Simulation summary

Ag2Cu2Al in R3m by MACE-MPA-0 (machine-learned potential) => bulk modulus B 96 GPa
Zr3Ru3VSi2 in #189 by PET-MAD-S 1.6 (machine-learned potential) => bulk modulus B 175 GPa
SnGeSe2 in #26 by LDA => bulk modulus B 40 GPa
Ta2NbSb in #40 by MACE-MPA-0 (machine-learned potential) => bulk modulus B 241 GPa
K2Y2SO3 in #6 by MACE-MPA-0 (machine-learned potential) => bulk modulus B 56 GPa
Sc2InAlGaN5 in C2/m by SevenNet-l3i5 (machine-learned potential) => bulk modulus B 200 GPa
LuSc3Ga2Al2O12 in R3 by SevenNet-0 (machine-learned potential) => bulk modulus B 169 GPa
bcc niobium by PET-OMAD-S (machine-learned potential) => bulk modulus B 147 GPa [lab value: bulk modulus 170 GPa]
MgZnSiGeO6 in #146 by rigid-ion Morse (force field) => bulk modulus B 193 GPa
CoPdSi2 in #4 by SevenNet-0 (machine-learned potential) => bulk modulus B 181 GPa
ZnIn2 in #140 by GGA-PBE => bulk modulus B 41 GPa
PbGeC2 in #156 by r²SCAN => bulk modulus B 131 GPa
InGaAl4N6 in Cm by r²SCAN => bulk modulus B 194 GPa
GaAlAsSb in #156 by MACE-MPA-0 (machine-learned potential) => bulk modulus B 56 GPa
L12 CuPt3 in Pm-3m by MACE-MPA-0 (machine-learned potential) => bulk modulus B 219 GPa
HgZn7Te8 in #6 by PET-OMat-S (machine-learned potential) => bulk modulus B 40 GPa